Q: What does DFT-PBEsol give for Nb2HfC3 (Immm)?
A: The resistivity at 300 K is 18.9 μΩ cm.

Q: What does WC give for the lithium magnesium arsenide LiMgAs (F-43m)?
A: The calculated smallest direct gap is 1.632 eV.

Q: What does AM05 give for ordered Ba0.5Ca0.5Ag2S2 (C2/m)?
A: The volume is 21.6 Å³ per atom.

Task: estimate the DFT (LDA) result for the zirconium hafnium boride ZrHf2B6 (P6/mmm).
Answer: energy of formation -1.10 eV per atom

Task: estimate the DFT-r2SCAN result for SnGe7 (I-42m) (remark: without LO-TO splitting).
Answer: top optical phonon 284 cm⁻¹
In the lab, Ge0.875Sn0.125 (alloy, diamond cubic, biaxially strained, Fd-3m) shows a highest zone-centre phonon of 295 cm⁻¹ (film, 125 K, Raman spectroscopy).

Task: estimate the HSE06+BSE result for Ba1 Br1 I1 (Pnma).
Answer: refractive index at 589 nm with excitons 2.189

Q: What does TM give for the silver cadmium aluminum telluride AgCd2AlTe4 (I-42m) (+3% biaxial strain in the (001) plane)?
A: The energy relative to the unstrained cell is 5.533 meV/atom and the mean in-plane stress, positive in tension is 0.919 GPa.

Task: estimate the DFT-HSE06 result for the Mn-Ni compound MnNi7 (Fm-3m).
Answer: lowest optical phonon at the zone centre (negative if imaginary) 142.8 cm⁻¹

Q: What does DFT-PBEsol give for Cu2 Ni1 P4 Pt1 Sr4 (Imm2) (+2% biaxial strain in the (001) plane)?
A: The lowest optical phonon at the zone centre (negative if imaginary) is 72.40 cm⁻¹.

Task: estimate the DD-RSH-CAM result for Br1 F2 K1 (R-3m).
Answer: calculated band gap 7.64 eV

Task: estimate the DFT-PBEsol result for the lead tin telluride PbSn3Te4 (Cmmm).
Answer: shear modulus (Hill average) 29.11 GPa, Young's modulus (Hill average) 72.22 GPa, Poisson's ratio (Hill average) 0.241, longitudinal speed of sound in a polycrystal 3.480 km/s, transverse speed of sound in a polycrystal 2.034 km/s and elastic Debye temperature 212.2 K

Task: estimate the DFT-PBEsol result for CsKNa3H5 (Cm).
Answer: mean electron mass 0.66 electron masses

Task: estimate the SG4 result for the Sr-Ca-Pt-Cu compound SrCaPtCu (F-43m).
Answer: density of states within about 0.2 eV of the Fermi level 0.526 states/eV per atom and mean Fermi velocity 5.964 10⁵ m/s

Q: What does DFT-PBEsol give for monoclinic Cu2SiS3 (+3% biaxial strain in the (001) plane) (remark: doubtful)?
A: The static permittivity is 11.3.

Q: What does DFT-r2SCAN give for Ga4 N3 P1 (Cm)?
A: The density is 5.439 g/cm³, the mean distance to the nearest neighbour is 2.013 Å, the lattice constant a is 12.43 Å, the lattice constant b is 3.356 Å, the lattice constant c is 5.810 Å and the β of the conventional cell is 117.6 °.

Q: What does DFT-PBEsol give for layered LiMoO2 (R-3m)?
A: The volume is 8.8 Å³ per atom.